Formula & Space group & Case & Method & Remark & Calculated energy band gap [eV] & measured \\
\hline
ordered Hf₀.₄Zr₀.₄Ti₀.₂N & No. 166 & +1% biaxial strain in the (0001) plane & WC & - & 0.00 & - \\
rock-salt AgCl & No. 225 & - & r2SCAN & - & 1.42 & band gap = 3.0 eV \\
ZrSi₂O₆ & No. 5 & on the lattice of GeSi2O6 & HSE06 & - & 7.01 & - \\
Cu2WO4 & Fd-3m & - & LDA+U & - & 1.79 & Cu2WO4 (P1): band gap = 1.97 eV (powder, diffuse reflectance) \\
ordered Mg₀.₂₅Zn₀.₇₅S & No. 6 & Pm order with 42% unlike pairs & HSE06@PBE & - & 3.59 & Mg0.25Zn0.75S (alloy, P63mc): band gap = 3.95 eV (film, 300 K, optical transmission) \\
orthorhombic BaPbO₃ & - & +1% uniaxial strain along [100], other dimensions held & HSE06@PBE & doubtful: the k-points may have missed a band edge, or a crossing of bands & 0.45 & - \\
Ge₂OF₅ & No. 12 & - & HSE06@PBE & - & 4.76 & - \\
SnSi₂Ge₃ & No. 44 & - & HSE06 & - & 0.83 & - \\
SnSiO4 & P-3m1 & - & HSE06 & - & 3.65 & - \\
Ca₂TiSnO₆ & No. 123 & on the lattice of Pb2TiSnO6 & HSE06 & - & 3.20 & - \\
Zn2GaAl3O8 & Cm & - & HSE06@PBE & - & 4.28 & - \\
TaNbO₅ & No. 31 & -3% biaxial strain in the (001) plane & r2SCAN & - & 2.35 & - \\
4H-ZnS & P63mc & started as P63mc (form 2) & HSE06@PBE & - & 3.35 & band gap = 3.85 eV (4H) \\
1T-PtSe2 & P-3m1 & +2.4% uniaxial strain along [1-100] & r²SCAN+D3(BJ)-ATM & doubtful: it relaxed to a cell whose proportions differ from the given one's by over 8% & 0.00 & PtSe2 (1T, P-3m1): band gap = 0.62 eV (film, bilayer, scanning tunneling spectroscopy) \\
Ti₃Zn & No. 25 & +1.5% biaxial strain in the (001) plane, other dimensions held & PBEsol & - & 0.00 & - \\
ordered CaZr₀.₅Ti₀.₅O₃ & No. 225 & - & r²SCAN0 & - & 5.10 & - \\
ordered Li₂CdSn₀.₅Ge₀.₅S₄ & No. 6 & at 2 GPa & PBE0@PBE & - & 3.99 & - \\
RbLiTaNbO6 & R3m & - & HSE06@PBE & - & 4.25 & - \\
CuSn₅O₆ & No. 99 & - & r²SCAN+D3(BJ) & - & 0.00 & - \\
CaZn₅O₆ & No. 115 & - & HSE06@PBE & - & 2.66 & - \\
NbW₂MoS₅Te₃ & No. 6 & -1% biaxial strain in the (001) plane & rev-vdW-DF2 & - & 0.00 & - \\
CoFe & No. 221 & +3% uniaxial strain along [111] & RPBE & - & 0.00 & unstrained CoFe (phase not stated): band gap = 0 eV (metallic, no gap) \\
Cs2Pb2Cl3Br3 & P-4m2 & - & PBE+SOC & - & 0.58 & CsPbBr1.5Cl1.5 (alloy, Pnma): band gap = 2.72 eV \\
normal spinel MgIn₂O₄ & - & - & LDA & - & 1.93 & - \\
ordered Ba₀.₅Ca₀.₅SnO₃ & No. 123 & - & HSE06 & - & 2.57 & - \\
Ga₂BiSe₄ & No. 126 & - & MS2 & - & 2.29 & - \\
K₂Li₃GaO₄ & No. 14 & -1.6% biaxial strain in the (001) plane & HSE06@PBE & - & 5.22 & - \\
alpha-AgSbS₂ & No. 15 & +0.75% uniaxial strain along [001] & PBE & - & 1.34 & unstrained AgSbS2 (miargyrite, C2/c): band gap = 1.7 eV \\
ordered Ga₀.₅Al₀.₅N & No. 6 & +0.75% biaxial strain in the (100) plane & HSE06@PBE & - & 2.98 & - \\
LaFeSi & No. 129 & - & r2SCAN & - & 0.00 & - \\
Ti₂PtNiSi₄ & No. 6 & -0.5% biaxial strain in the (001) plane & LDA & - & 0.00 & - \\
α-Si₃N₄ & - & - & B3LYP & - & 6.67 & optical gap = 5.6 eV (powder, diffuse reflectance edge) \\